First-principles data

| formula | symmetry | system | experiment | theory | volume per atom [A^3/atom] |
|---|---|---|---|---|---|
| γ-CuI | F-43m | at 8 GPa | CuI (F-43m) at ambient pressure: volume 27.74 Å³/atom (diffraction) | PBEsol+U | 23.6 |
| trigonal AuCuIn2Sn4 | P-3m1 | - | - | PET-OMat-S (machine-learned potential) | 26.5 |
| B2 ScRu | - | at 16 GPa | ScRu (Pm-3m) at ambient pressure: volume 16.43 Å³/atom (diffraction) | TPSS | 14.9 |
| tetragonal ZrGeO4 (zirconium germanate) | I-4m2 | -1.5% biaxial strain in the (110) plane | unstrained ZrGeO4 (I41/a): volume 10.41 Å³/atom (diffraction) | DFT (r2SCAN) | 12.3 |
| tetragonal CaTiB4C4 | P4/m | -2% biaxial strain in the (001) plane | - | PET-OMat-S (machine-learned potential) | 9.1 |
| tetragonal LaBiAl2O6 | P4/nbm | - | - | MACE-MPA-0 (machine-learned potential) | 11.2 |
| orthorhombic ordered Nb0.5Ta0.5Ti3Si4 | Pmm2 | - | - | DFT (r2SCAN) | 14.8 |
| orthorhombic sodium tantalate | Pnma | -2% uniaxial strain along [001] | unstrained NaTaO3 (Pnma): volume 11.74 Å³/atom (diffraction) | DFT (PBE) | 12.0 |
| monoclinic PdNi3GeSi3 | Pm | at 8 GPa | - | PET-OMat-S (machine-learned potential) | 12.6 |
| GeSnS2 | Pma2 | - | - | rev-vdW-DF2 | 23.6 |
| BaH2 | Fm-3m | - | BaH2 (Pnma): volume 18.54 Å³/atom (diffraction) | DFT (r2SCAN) | 21.4 |
| Sr4As2O | I4/mmm | - | - | DFT (r2SCAN) | 27.6 |